Crystal  Symmetry  Case  Theory  Remark  Result  experiment
orthorhombic Al₂CS  Pmc2₁, no. 26  -  HSE  -  computed least direct gap 3.47 eV  -
triclinic lithium tungsten oxide  P1̄, no. 2  -  r²SCAN  -  volume 12.3 Å³/atom  Li2WO4 (C2/c): volume 10.36 Å³/atom (diffraction)
triclinic GaN₄₀Zn₁₈Zr₂₀  P1, no. 1  -  r²SCAN  -  density 6.14 g/cm³; cohesive energy 5.34 eV/atom; states at Fermi level 0.142 per eV per atom  -
monoclinic CuGeP₃Si  Cm, no. 8  -  r²SCAN  -  magnetic moment 0.00 μB/atom  -
orthorhombic N₂OZr₂  Ibca, no. 73  -  derived from HSE06, and from the study of doping limits (r²SCAN, against HSE06's band edges)  -  span between the two doping limits 0.07 eV  -
(010)-oriented orthorhombic N₃NaZr₂ surface  Immm, no. 71  -  GGA-PBEsol  -  ionization potential 3.75 eV  -
orthorhombic Mg₂NdNi  Cmcm, no. 63  elements: metals  r²SCAN  -  energy of the cheapest swap of two unlike atoms 1.26 eV  -
tetragonal AlAs₁₂In₁₄Sb₃  I4̄, no. 82  -  HSE  -  computed band gap with spin-orbit coupling 0.30 eV; density 5.49 g/cm³; energy above competing phases 15 meV/atom  -
rhombohedral As₁₄Ba₃  R3̄m, no. 166  -  r²SCAN  -  density 1.96 g/cm³; energy above competing phases 154 meV/atom; cohesive energy 3.14 eV/atom  -
orthorhombic CuNb₂  Fmmm, no. 69  -  r²SCAN  -  formation energy 0.03 eV/atom  -
(0001)-oriented trigonal CuIr surface  P3̄m1, no. 164  -  the study of adsorption in HSE06+D4 (starting from r²SCAN's structures)  on one of two sides that nearly tie  adsorption energy of H by HSE06+D4 -0.28 eV; adsorption energy of CO by HSE06+D4 -0.89 eV; adsorption energy of H less that of CO by HSE06+D4 0.60 eV  -
Zn2I3F  Cmc21  -  HSE  -  volume 38.3 Å³/atom  -